Nb12WO33 (C2): theory against experiment

Highest zone-center phonon (calculated without LO-TO splitting). Calculations give 1008 cm⁻¹ with r2SCAN meta-GGA. Experiment gives 992 cm⁻¹ (powder, Raman spectroscopy).